MACE-MPA-0 (machine-learned potential) run on tetragonal Mo-Co compound MoCo8 (space group I4/mmm, No. 139), (110)-oriented surface, 15.8 Å film finished: surface energy σ = 2.60 J/m2
HSEsol run on cubic Zr-Au-Al compound ZrAu2Al (space group Fm-3m, No. 225), (110)-oriented surface, 7.0 Å film finished: work function Φ = 4.40 eV
r2SCAN+SOC run on Hf3CN2 (space group P4/mmm), neutral N vacancy (site 2 of 3), 48-atom cell finished: DOS within ~0.4 eV of EF = 0.244 states/eV per atom
BEEF-vdW run on tetragonal Ba2OS (space group P-4m2, No. 115) finished: Hill shear modulus = 4.88 GPa, VRH-averaged elastic modulus E = 13.97 GPa, formation energy referenced to the F-43m phases of BaO and BaS = 49.05 meV atom⁻¹, Hill-averaged Poisson ratio = 0.432, isotropic aggregate VP = 3.233 km s⁻¹, polycrystalline transverse sound velocity = 1.117 km s⁻¹
HSE06 run on monoclinic Zr-Sc-Ir-In compound ZrSc3Ir6In4 (space group Pm, No. 6) (remark: doubtful: it includes the strain energy of another functional's geometry) finished: formation energy = -0.76 eV atom⁻¹
LDA run on zinc-blende scandium mononitride finished: compression modulus = 159 GPa; vs measured: ScN (Fm-3m): bulk modulus = 221 GPa (powder, synchrotron XRD in a diamond anvil cell to 53.9 GPa)
r2SCAN+rVV10 run on triclinic Mo3Se3Te5Ti (space group P1, No. 1), Sb on the Se site (next to 1 Mo and 2 Ti), 1 in 6 finished: substitution energy = 2.27 eV
r²SCAN run on copper iridium sulfide CuIrS2, (11-20) film, about 14 Å thick (on the ordered crystal's own axes) finished: calculated bandgap energy = 0.48 eV